Simulation summary

Q: What does DFT (LDA) give for Br1 Fe1 K1 O6 (P312, no. 149) (P = 5 GPa)?
A: The max. atomic spin moment ms is 1.608 μB.

Task: estimate the DFT (LDA) result for Fe4 Pt1 (I4/m, no. 87) (parallel spin alignment).
Answer: max. atomic spin moment ms 2.540 μB

Q: What does DFT-HSE06 give for Ti5Te6Se2 (C2/m) (on the lattice of Hf5Te6Se2) (remark: doubtful)?
A: The max. atomic spin moment ms is 0.762 μB.

Q: What does revTPSS give for Cl5 K2 Mo1 O1 (I4mm, no. 107) (uniaxial ε_[100] = -3%, ε⊥ = 0)?
A: The max. atomic spin moment ms is 0.000 μB.

Q: What does PBEsol+U+SOC give for Pr1 Rb1 S2 (R-3m, no. 166) (+1.5% (0001) biaxial strain)?
A: The max. atomic spin moment ms is 1.868 μB and the maximum on-site orbital magnetic moment (absolute value) is 1.179 μB.

Q: What does DFT (LDA) give for Ag1 O6 V2 (P-1, no. 2)?
A: The max. atomic spin moment ms is 0.330 μB.

Task: estimate the TASK result for β-MnO2 (+0.75% (001) biaxial strain).
Answer: max. atomic spin moment ms 2.956 μB
In the lab, unstrained MnO2 (rutile, P42/mnm) shows an ordered moment of 2.34 μB (for Mn, neutron scattering).

Q: What does GAM give for Mg1 Mn3 Se1 Te3 (Amm2, no. 38) (at the lattice parameters of MgZn3SeTe3)?
A: The max. atomic spin moment ms is 4.455 μB.

Q: What does DFT-r2SCAN give for a nanosheet of I3 Pu1?
A: The max. atomic spin moment ms is 4.942 μB.

Q: What does HLE17 give for Ba1 Ni1 O5 Yb2 (Immm, no. 71) (+0.75% uniaxial deformation along [001]) (remark: 4f moments left out)?
A: The max. atomic spin moment ms is 1.574 μB.

Task: estimate the PBEsol+U result for Cr1 Rb1 Se2 (R-3m, no. 166) (AFM ↑↓↑↓).
Answer: max. atomic spin moment ms 3.128 μB and magnetic energy difference ΔE vs. the FM-start calculation 96.98 meV per Cr atom

Q: What does DFT-HSE06 give for FeO2I (C2/m)?
A: The max. atomic spin moment ms is 4.185 μB.

Q: What does PBE+U give for B2 Ba3 Cr3 O12 (P-62m, no. 189)?
A: The max. atomic spin moment ms is 2.390 μB.

Task: estimate the DFT-PBEsol result for Au5 Ni4 (C2/m, no. 12).
Answer: max. atomic spin moment ms 0.291 μB

Q: What does rMS-RPBEl give for Ag2 Mn2 Ni1 O6 (R3, no. 146) (P = 4 GPa)?
A: The max. atomic spin moment ms is 2.753 μB.

Q: What does HISS give for LaMnSbO6 (P312) (+2% biaxial strain in the (0001) plane)?
A: The max. atomic spin moment ms is 2.841 μB.

Q: What does DFT-r2SCAN give for C4H12Cl2CoN20 (P4nc, no. 104) (P = 4 GPa)?
A: The max. atomic spin moment ms is 0.889 μB.

Q: What does HSE12s give for Ni1 O3 Zr1 (R-3, no. 148)?
A: The max. atomic spin moment ms is 1.811 μB.

Task: estimate the mBEEF result for Co1 Mg4 S1 Te4 (I-4, no. 82).
Answer: max. atomic spin moment ms 2.387 μB

Q: What does HSE12s give for Cs2FeF6 (P-3m1) (spins ferromagnetic)?
A: The max. atomic spin moment ms is 3.883 μB.

Task: estimate the DFT (LDA) result for C1 Co1 Sc1 (P4_2/mmc, no. 131) (antiferromagnetic order between adjacent (110) planes) (remark: doubtful).
Answer: max. atomic spin moment ms 0.000 μB

Q: What does r2SCAN+SOC give for CoAs2O6 (P-31m)?
A: The max. atomic spin moment ms is 2.735 μB and the maximum on-site orbital magnetic moment (absolute value) is 0.087 μB.
Experiment gives it an ordered moment of 2.66 μB (for Co, low-temperature neutron powder diffraction).

Q: What does DFT-HSE06 give for Cd1 Mg1 Mn4 S2 Se4 (P1, no. 1) (remark: not the ground state)?
A: The max. atomic spin moment ms is 4.489 μB.

Task: estimate the GAM result for Ni1 O4 Pb3 (R-3c, no. 167).
Answer: max. atomic spin moment ms 1.279 μB

Q: What does BEEF-vdW give for Cd1 Ce1 O1 P1 (R-3m, no. 166)?
A: The max. atomic spin moment ms is 0.912 μB.

Task: estimate the DFT-HSE06 result for Ba1 Fe4 O7 (P6_3/m, no. 176) (remark: not the ground state).
Answer: max. atomic spin moment ms 4.208 μB

Task: estimate the DFT-PBEsol result for Sr2FeZnO6 (Fm-3m) (remark: doubtful: two programs disagree under PBEsol).
Answer: max. atomic spin moment ms 2.268 μB

Q: What does DFT-PBEsol give for Co3 Pt2 (P-3m1, no. 164)?
A: The max. atomic spin moment ms is 1.866 μB.

Q: What does r2SCAN+D4 give for C12H10CuN12 (P-1, no. 2) (+1.5% (001) biaxial strain)?
A: The max. atomic spin moment ms is 0.679 μB.

Q: What does DFT-PBEsol give for monoclinic MnGeO3 (antiferromagnetic order between adjacent (001) planes)?
A: The max. atomic spin moment ms is 4.402 μB and the total energy relative to the ferromagnetically initialized calculation is -59.31 meV per Mn atom.
In experiments on MnGeO3 (C2/c), the ordered moment is 4.29 μB (for Mn, 4 K, neutron powder diffraction).

Task: estimate the DFT-r2SCAN result for Cr1 Mg2 N3 (C2/c, no. 15).
Answer: max. atomic spin moment ms 1.025 μB

Task: estimate the DFT-PBEsol result for Ba1 Ni1 O2 (P3_121, no. 152) (120° spin structure) (remark: doubtful).
Answer: max. atomic spin moment ms 1.015 μB and total energy relative to the ferromagnetically initialised calculation 17.95 meV per Ni atom